According to PBEsol, AlIn3Sb2Bi2 (Fmm2) has a shear modulus (Hill average) of 18.23 GPa, a Young's modulus (Hill average) of 47.65 GPa, a highest zone-centre vibration of the computed cell of 280.2 cm⁻¹, an energy of mixing from In2SbBi and Al2SbBi in the P-4m2 structure of 2.572 meV/atom, a Poisson's ratio (Hill average) of 0.307 and a longitudinal speed of sound in a polycrystal of 3.254 km/s.

At the r²SCAN level, Ba₂Au (Cmce) shows a volume of 50.7 Å³/atom.

At the vdW-DF-C09 level, Ca₂AuZn₃ (R3̄m) shows a formation energy of -0.45 eV/atom.

According to r²SCAN, MgNb2O6 (P21/c) has a formation energy of -2.91 eV/atom. Experiment gives MgNb2O6 (Pbcn) a formation enthalpy of -2576 kJ/mol (powder, DSC heat of reaction of MgO with Nb2O5).

At the PBEsol level, Ca₂MoO₅ (C2) (at 9 GPa) shows a lowest optical phonon at the zone centre (negative if imaginary) of 154.2 cm⁻¹.

At the mBEEF level, NaAl₂S₃I (Cm) ((001) plane strained biaxially by -2.25%) (remark: doubtful: the cell may not be fully relaxed) shows an energy relative to the unstrained cell of 6.339 meV/atom and a mean in-plane stress, positive in tension of -1.573 GPa.

According to PBEsol, Hf₄ZrRh (P4/mmm) has a resistivity times mean free path, ρλ (in the basal plane) of 8.868 10⁻¹⁶ Ω m², a resistivity times mean free path, ρλ (along c) of 19.75 10⁻¹⁶ Ω m², a Poisson's ratio (Hill average) of 0.319, a longitudinal speed of sound in a polycrystal of 3.911 km/s, a transverse speed of sound in a polycrystal of 2.018 km/s and an elastic Debye temperature of 247.5 K.

At the r²SCAN level, Ta₃Nb₂Rh (P4/mmm) shows a formation energy of -0.20 eV/atom.

According to r²SCAN, Y₃PSe₂ (P3̄m1) (using the Y₃PS₂ cell parameters) has a phonon-limited resistivity at 300 K of 17.6 μΩ cm.

According to HSE06+D3(BJ), NaNbOCl₄ (C2) has a mean electron effective mass of 1.32 m_e.

According to B1WC, NaTlAg2Te2 (P-3m1) (on the lattice of NaTlAu2Te2) has a calculated smallest direct gap of 1.112 eV.

At the LDA level, BeCdSi2P4 (I-4) shows a mean electron effective mass of 0.33 m_e.